Formula & Space group & Case & measured & Method & Remark & Calculated lowest direct bandgap [eV] \\
\hline
Cd$_2$Zn$_3$S$_3$Se$_2$ & R3m, rhombohedral & -1.6% equibiaxial strain in (0001) & - & r2SCAN+rVV10 & - & 1.623 \\
Ge3N4 & Fd-3m & on the lattice of Si3N4 & - & HSE06@PBE & - & 4.185 \\
SrPbTiSnO$_6$ & P4mm, tetragonal & - & - & revTPSS & - & 2.730 \\
Mg$_2$AsI & R3m, rhombohedral & - & - & HSE06@PBE & - & 1.568 \\
LuCuNCl & P3m1, trigonal & - & - & DFT (r2SCAN) & - & 2.606 \\
MgSn3Zn2O6 & P3m1 & - & - & vdW-DF-cx & - & 0.727 \\
NaCuCl$_2$ & P4/mmm, tetragonal & - & - & WC & - & 1.165 \\
SrTiO$_3$ & Amm2, orthorhombic & +3% uniaxial deformation along [001] & unstrained SrTiO3 (cubic perovskite): smallest direct gap 3.75 eV (Γ-Γ) & GW (G0W0 from LDA) & - & 4.603 \\
BaSrTi2O6 & Pmm2 & - & BaSrTi2O6 (alloy, Pm-3m): smallest direct gap 3.96 eV (film, optical transmittance) & PBEsol0 & - & 4.514 \\
Li$_5$TaO$_5$ & C2/m, monoclinic & uniaxially strained by +1.6% along [100], zero transverse strain & - & hybrid DFT (HSE06) & - & 5.365 \\
Hf$_2$Sn$_2$TeS$_3$Se$_4$ & - & two-dimensional structure, +2% in-plane biaxial strain & - & DFT-PBE & - & 0.369 \\
Na2MgSiO4 & C2221 & - & - & HSE06@PBE & - & 5.492 \\
AuScSe$_2$ & P3m1, trigonal & constrained to the AuGaSe$_2$ lattice & - & PW91 & doubtful: the gap is so narrow that the bands may be crossed or inverted & 0.080 \\
WMoS$_4$ & - & two-dimensional structure, +1.5% in-plane biaxial strain & - & TPSS & - & 1.678 \\
CdSnMoO$_6$ & P312, trigonal & - & - & PBE0@PBE & - & 4.584 \\
Sr$_2$AlNbO$_6$ & P4/mmm, tetragonal & constrained to the Sr$_2$ScNbO$_6$ lattice & - & r2SCAN+rVV10 & - & 1.629 \\
WMo$_3$Se$_8$ & Pmm2, orthorhombic & shear strain of +3.6% between the [100] and [010] directions & - & PBE+D3(BJ) & - & 1.043 \\
Sc$_3$GaO$_6$ & R3, rhombohedral & ε$_{biax}$ = +3% in the (11-20) plane, all other strains zero & - & PBEsol0 & - & 6.681 \\
SiC & P3m1, trigonal & - & SiC (cubic, F-43m): smallest direct gap 6.0 eV (300 K) & HSE06@PBE & - & 3.309 \\
Be$_4$I$_5$Br$_3$ & P1, triclinic & - & - & r2SCAN+D3(BJ) & - & 4.909 \\
MgCdSnGeO$_6$ & R3, rhombohedral & -3% equibiaxial strain in (0001) & - & PBE0@PBE & - & 4.200 \\
WMoO$_6$ & I4/mmm, tetragonal & - & - & DFT-PBEsol & - & 0.237 \\
ZrSiC$_2$ & P6$_3$mc, hexagonal & - & - & DFT-PBE & - & 0.923 \\
Ge$_2$Sc$_2$S$_5$ & P-3m1, trigonal & constrained to the Ge$_2$Ga$_2$S$_5$ lattice & - & DFT (LDA) & - & 0.644 \\
HfZrSi$_2$O$_8$ & C2/m, monoclinic & - & - & DFT-PBE & - & 2.687 \\
rutile TiO$_2$ & P4$_2$/mnm, tetragonal & ε$_{biax}$ = +2.4% in the (001) plane, all other strains zero & unstrained TiO2 (rutile, P42/mnm): smallest direct gap 3.2 eV & GW (G0W0 from PBEsol) & - & 3.292 \\
AlN & Fm-3m, cubic & - & AlN (F-43m): smallest direct gap 5.93 eV (film, spectroscopic ellipsometry) & hybrid DFT (HSE06) & - & 6.915 \\
Li2TiWO6 & R3 & on the lattice of Li2HfWO6 & - & PBEsol0 & - & 5.054 \\
CdCl2 & - & sheet & - & PBE0@PBE & - & 6.171 \\
LaYO$_3$ & P-3m1, trigonal & - & - & DFT-PBE & - & 3.984 \\
W$_3$MoS$_8$ & P-6m2, hexagonal & +3% equibiaxial strain in (0001) & Mo0.25W0.75S2 (alloy, P63/mmc): optical gap 1.9 eV (1 layer, reflectance contrast at room temperature) & r2SCAN+rVV10 & - & 1.276 \\
In2PAs & P3m1 & - & - & PBE0 & - & 1.236 \\